Computed values

Crystal & Space group & System & Functional & Remark & Result & lab value \\
\hline
Rb2SnBrClI4 & I4mm & - & r²SCAN+D3(BJ) & - & electron effective mass 0.28 m_0 & - \\
Ni2SnBi & P-6m2 & - & MACE-MPA-0 (machine-learned potential) & - & VRH shear modulus G 42.16 GPa; isotropic Young's modulus in the Voigt–Reuss–Hill (VRH) scheme 109.2 GPa; C11 137.4 GPa; C12 75.32 GPa; C13 61.22 GPa; C33 130.0 GPa & - \\
Bi3SbS3Te3 & R3m & +2% uniaxial strain along [1-100] & DFT (LDA) & doubtful & hole effective mass mh* harmonically averaged over directions 0.189 m_0 & - \\
MgCdZn2S4 & P3m1 & P3m1 order with 40% unlike pairs & DFT-r2SCAN & - & energy relative to the P3m1 ordering with 20% unlike pairs 2.955 meV/atom & - \\
AgCuI2 & R-3m & - & DFT-PBEsol & - & E_form -0.18 eV/atom & - \\
simple hexagonal tin & - & - & DFT-PBEsol & - & V/N 26.9 Å3/atom & Sn (I41/amd): volume 27.05 Å³/atom (diffraction) \\
HfVS4 & - & sheet & DFT-PBEsol & - & average nearest-neighbor distance ⟨dNN⟩ 2.407 Å; separation of the outermost nuclei along the surface normal 2.971 Å; cell length a 3.400 Å; b 5.904 Å; mean distance between the sulfur site and the 3 closest atoms 2.445 Å & - \\
Bi2InGaO6 & P-6m2 & - & DFT-PBEsol & - & E_form -1.42 eV/atom & - \\
Ge5HfN8 & I-4 & - & PET-OMat-S (machine-learned potential) & - & C11 186.3 GPa; C12 189.2 GPa; C13 133.5 GPa; C33 199.8 GPa; C44 94.76 GPa & - \\
Hg3S2Se & P3m1 & - & MACE-MPA-0 (machine-learned potential) & without LO-TO splitting & highest-frequency Γ mode without LO–TO splitting 252 cm⁻¹ & - \\
WMoN2 & P63/mmc & - & DFT-PBEsol & doubtful: it includes the strain energy of another functional's geometry & E_form -0.49 eV/atom & - \\
SnO & Pmn21 & +1.2% biaxial strain in the (010) plane & rVV10 & - & lowest zone-center optical phonon frequency (negative if imaginary) 94.53 cm⁻¹ & - \\